DFT results

Ir (Cmcm) by DFT (r2SCAN) → average volume per atom 14.3 Å³/atom [measured: Ir (Fm-3m): volume 14.15 Å³/atom (diffraction)]
Zr4CN2O (P2/m) by DFT (PBEsol) → average volume per atom 12.0 Å³/atom
GeC (R-3m, No. 166), (0001) plane strained biaxially by -1.5% by GFN1-xTB (tight binding) → average volume per atom 12.6 Å³/atom
B3 AlSb, (001) plane strained biaxially by -1.2% by DFT (r2SCAN) → average volume per atom 29.2 Å³/atom [measured: unstrained AlSb (F-43m): volume 28.86 Å³/atom (diffraction)]
Y2Sc2InN5 (Immm, No. 71) by hybrid DFT (HSE06) → average volume per atom 12.9 Å³/atom
Ga6N5P (P31m, No. 157) by PET-MAD-S 1.6+D3(BJ) (machine-learned potential) → average volume per atom 12.5 Å³/atom
Y2IrCuC (P4/mmm, No. 123) by hybrid DFT (HSE06) → average volume per atom 18.7 Å³/atom
face-centered cubic Pt, [111] axis strained uniaxially by +3% by GFN1-xTB (tight binding) → average volume per atom 17.2 Å³/atom [measured: unstrained Pt (Fm-3m): volume 15.09 Å³/atom (diffraction)]